DFT results

Q: What does r2SCAN give for LiTlSe (space group P4/nmm) (remark: without LO-TO splitting)?
A: The top optical phonon is 374 cm-1.

Task: estimate the r2SCAN result for Nb3Os (space group Fm-3m).
Answer: net moment 0.00 μB/atom

Task: estimate the PBEsol result for YNi2Zn3 (space group #191).
Answer: calculated band gap 0.00 eV

Q: What does r2SCAN give for K5Na5Tl2O8 (space group Pmc21)?
A: The density is 4.06 g/cm³, the energy above competing phases is 15 meV/atom and the cohesive energy is 3.12 eV/atom.

Task: estimate the r2SCAN result for CsMgF3 (cesium magnesium fluoride) (space group #194).
Answer: energy of formation -3.48 eV/atom

Q: What does r2SCAN give for H2Si2O3 (hydrogen silsesquioxane) (space group #183)?
A: The volume is 16.5 Å³/atom.
In experiments on H2Si2O3 (R-3), the volume is 12.79 Å³/atom (100 K, diffraction).

Q: What does r2SCAN+D4 give for NbCl4 (niobium tetrachloride) (space group #12)?
A: The energy of formation is -1.61 eV/atom.
Measurements on it find a formation enthalpy of -695 kJ/mol (298 K).

Q: What does r2SCAN+rVV10 give for AgCdTeI (space group #160)?
A: The net moment is 0.00 μB/atom.

Task: estimate the r2SCAN result for BaRh3Cd2 (space group P6/mmm).
Answer: volume 20.5 Å³/atom

Q: What does r2SCAN give for U2Os3Ga (space group #194)?
A: The largest atomic moment is 1.56 μB, the magnetisation is 0.29 T, the size of the spin polarisation at Fermi level is 22 % and the lead of parallel spins over the best other order is 11 meV per magnetic atom.

Task: estimate the r2SCAN+D4 result for CuNbBr3Cl3 (space group #146).
Answer: volume 27.7 Å³/atom

Task: estimate the r2SCAN result for Mo2ReP3 (space group P-62m).
Answer: net moment 0.00 μB/atom

Task: estimate the r2SCAN result for AgBr2 (space group #12) (wavelength: 700, thickness: 10).
Answer: yellowness b* 13, chroma C* 14, share of sunlight that a flat surface absorbs 62 %, transmittance of daylight through a film 10 nm thick 77 %, width of the hyperbolic range of photon energy 1.10 eV and contrast of the reflectance between polarisations at 700 nm 55 points

Q: What does r2SCAN+rVV10 give for orthorhombic Cu3AsS4?
A: The density-of-states mass of the electrons is 0.16 mₑ, the electron mass in the lightest direction is 0.18 mₑ, the electron mass in the heaviest direction is 0.26 mₑ, the electrons' distance to the next band at their edge is 0.31 eV, the density-of-states mass of the holes is 1.14 mₑ and the hole mass in the lightest direction is 0.62 mₑ.

Q: What does r2SCAN give for Ta6Cu4Ga3 (space group P212121)?
A: The density is 13.30 g/cm³, the energy above competing phases is 5 meV/atom, the cohesive energy is 5.73 eV/atom and the states at Fermi level is 0.51 per eV per atom.

Task: estimate the r2SCAN result for Na3SbS4 (sodium thioantimonate) (space group #217).
Answer: electronic permittivity 4.48

Task: estimate the r2SCAN+rVV10 result for Li4Y3S5 (space group #166).
Answer: density 3.49 g/cm³, energy above competing phases 44 meV/atom, cohesive energy 4.77 eV/atom and states at Fermi level 0.27 per eV per atom

Q: What does HSE06 give for AgAlTe2 (space group I-42d)?
A: The calculated band gap is 2.07 eV.
In experiments on it, the band gap is 2.2 eV (chalcopyrite).

Q: What does r2SCAN+rVV10 give for anti-Ruddlesden-Popper Ba4Sb2O (space group I4/mmm)?
A: The density-of-states mass of the electrons is 0.29 mₑ, the electron mass in the lightest direction is 0.19 mₑ, the electron mass in the heaviest direction is 0.84 mₑ, the electrons' distance to the next band at their edge is 0.54 eV, the density-of-states mass of the holes is 1.03 mₑ and the hole mass in the lightest direction is 0.26 mₑ.

Task: estimate the r2SCAN result for MgZrTa2O8 (space group #15).
Answer: energy of formation -3.29 eV/atom

Q: What does r2SCAN give for SrLuTcH6 (space group #156)?
A: The volume is 11.4 Å³/atom.

Task: estimate the r2SCAN result for Li2SrTl3 (space group P6/mmm).
Answer: density 7.64 g/cm³, energy above competing phases 72 meV/atom, cohesive energy 2.16 eV/atom and states at Fermi level 0.43 per eV per atom

Task: estimate the r2SCAN result for Cs3Ag3Sb2 (space group #166) (temperature: 600, carriers: holes, doping: 19).
Answer: share of polar phonons in the pure crystal's scattering of holes at 600 K 94 %, holes' deformation potential 0.5 eV and electronic permittivity, as AMSET was given it 6.7

Task: estimate the r2SCAN result for HgZn3Se4 (space group P-43m).
Answer: energy of formation -0.69 eV/atom